{"compound": "In3 O6 Y1", "space_group": "R3", "method": "PET-OMat-S (machine-learned potential)", "mean atomic volume [Å3/atom]": 13.7}
{"compound": "O4 Si1 Zr1", "space_group": "P-4m2", "method": "MACE-MPA-0 (machine-learned potential)", "mean atomic volume [Å3/atom]": 10.6, "experimental value": "O4 Si1 Zr1 (I41/amd): volume = 10.94 Å³/atom (diffraction)"}
{"compound": "Sn2Ge5Si5", "space_group": "P3m1", "method": "PET-OMat-S (machine-learned potential)", "mean atomic volume [Å3/atom]": 24.2}
{"compound": "ScAlN2", "space_group": "P4/mmm", "method": "PW91", "mean atomic volume [Å3/atom]": 10.1}
{"compound": "Co9 Nd1 Si4", "space_group": "I4/mcm", "method": "PBE", "mean atomic volume [Å3/atom]": 12.2}
{"compound": "Ge1 O4 Ti1", "space_group": "P-421m", "system": "ε_biax = -1.5% in the (001) plane", "method": "CHGNet 0.3.0+D3(BJ) (machine-learned potential)", "mean atomic volume [Å3/atom]": 9.9}
{"compound": "ordered Sn0.5Si0.5O2", "space_group": "Pmma", "method": "rigid-ion Morse (force field)", "mean atomic volume [Å3/atom]": 22.4}
{"compound": "Cu1 Fe1 Pt2", "space_group": "Pmmm", "system": "under uniaxial strain of -2% in the [010] direction", "method": "CHGNet 0.3.0 (machine-learned potential)", "mean atomic volume [Å3/atom]": 13.9}
{"compound": "Bi1 Ge2 Sb1 Se4 Te1", "space_group": "Cm", "system": "ε_biax = -3.6% in the (100) plane", "method": "PBE", "mean atomic volume [Å3/atom]": 28.3}
{"compound": "ordered Zr0.5Ti0.5O2", "space_group": "I-4m2", "system": "ε_biax = -1% in the (001) plane", "method": "PBE", "mean atomic volume [Å3/atom]": 13.1}
{"compound": "Al1 O3 Y1", "space_group": "Pnma", "method": "MACE-MPA-0 (machine-learned potential)", "mean atomic volume [Å3/atom]": 10.5, "experimental value": "Al1 O3 Y1 (P63/mmc): volume = 12.34 Å³/atom (diffraction)"}
{"compound": "C6 Ge1 Si5", "space_group": "P31m", "method": "PET-OMat-S (machine-learned potential)", "mean atomic volume [Å3/atom]": 10.8}